Pb(OH)2 (lead dihydroxide) [Fdd2, #43] was studied in DD-RSH-CAM with spin-orbit coupling, where its calculated energy band gap equals 5.60 eV.
Within r²SCAN+rVV10, Mg3La2Sb4 [P-3m1, #164] is found to have a calculated energy band gap of 0.57 eV.
ZnLu2BaO5 [Imm2, #44] was studied in r²SCANh, where its calculated energy band gap equals 4.08 eV.
TiTe2 (titanium ditelluride) [P6_3/mmc, #194] (no spin) was studied in r²SCAN+rVV10, where its calculated energy band gap equals 0.00 eV. As measured, TiTe2 (P-3m1) has a band gap of 0 eV (metallic, no gap).
Within HSE06 hybrid DFT, AlBO3 (aluminum orthoborate) [P6_322, #182] is found to have a calculated energy band gap of 5.48 eV.
RbMn2AlO6 [P1] was studied in r²SCAN+rVV10, where its calculated energy band gap equals 2.86 eV.
SnBa2OS3 [Ama2, #40] was studied in HSE06 hybrid DFT, where its calculated energy band gap equals 3.02 eV.
Within HSEsol, CdLi2GeSe4 [P-42m, #111] is found to have a calculated energy band gap of 1.69 eV. In experiments on CdLi2GeSe4 (orthorhombic), the band gap is 2.5 eV.
In2CaP2 [P6_3/mmc, #194] was studied in HSE06 hybrid DFT, where its calculated energy band gap equals 1.12 eV.
Within HSE06 hybrid DFT, K2Zr(BO3)2 [R-3m] is found to have a calculated energy band gap of 5.34 eV.
BeAc2O4 [C2/m, #12] was studied in HSE06 hybrid DFT, where its calculated energy band gap equals 5.19 eV.
Within HSE06 hybrid DFT, ordered K0.5Li0.5F [I-42d, #122] is found to have a calculated energy band gap of 8.88 eV.
Cu3NaS2 [C2/m, #12] was studied in HSE06 hybrid DFT, where its calculated energy band gap equals 1.20 eV.
Within HSEsol, Be7Se4S3 [R3, #146] is found to have a calculated energy band gap of 3.50 eV.
BePO2F3 [Ima2] was studied in an optimally tuned hybrid, where its calculated energy band gap equals 11.61 eV.
Within HSE06 hybrid DFT, Li3AlF6 (trilithium hexafluoroaluminate) [R3, #146] is found to have a calculated energy band gap of 10.94 eV.
RhSbTe [Pca2_1, #29] was studied in HSE06 hybrid DFT, where its calculated energy band gap equals 0.66 eV.
K2HgCrF6 [Fm-3m] was studied in r²SCAN+U, where its calculated energy band gap equals 0.09 eV.
VCa2O4 [P2_1/c, #14] was studied in r²SCAN+U, where its calculated energy band gap equals 0.92 eV.
scheelite-type lutetium orthophosphate was studied in HSE06 hybrid DFT, where its calculated energy band gap equals 7.86 eV. Measurements on LuPO4 (I41/amd) find a band gap of 8.3 eV.
Within DFT-LDA, RhSrH7 [P2/c, #13] is found to have a calculated energy band gap of 1.98 eV.
Sr2N2H4 [Imm2, #44] was studied in HSE06 hybrid DFT, where its calculated energy band gap equals 3.38 eV.
Pt2USi2 [P4/nmm, #129] was studied in r2SCAN meta-GGA, where its calculated energy band gap equals 0.00 eV. When it is measured, the band gap is 0 eV (a metal, no gap).
SbF3 (antimony(III) fluoride) [Cm, #8] was studied in PBE+D3, where its calculated energy band gap equals 4.57 eV. Experimentally, SbF3 (Ama2) has an optical gap of 4.3 eV (UV-vis-NIR absorption edge).
Within r²SCANh, Ra2SiS4 [Pnma] is found to have a calculated energy band gap of 3.76 eV.
Within r2SCAN meta-GGA, FeKH3 [P6_3/mmc, #194] is found to have a calculated energy band gap of 0.00 eV.
Within HSE06 hybrid DFT, BaNaP [P6_3/mmc, #194] is found to have a calculated energy band gap of 1.29 eV.
Lu2NaOF5 [P1, #1] was studied in HSE06 hybrid DFT, where its calculated energy band gap equals 7.25 eV.
BiAcRa2O6 [C2/m, #12] was studied in r²SCANh, where its calculated energy band gap equals 3.42 eV.
Ni2MgSe4 [C2/m, #12] was studied in r²SCAN+rVV10, where its calculated energy band gap equals 0.00 eV.
Within HSE06 hybrid DFT, PtSe2Br6 [P-1, #2] is found to have a calculated energy band gap of 1.79 eV.
Within HSE06 hybrid DFT, Tl2Cd3Se4 [P42/nnm] is found to have a calculated energy band gap of 1.91 eV.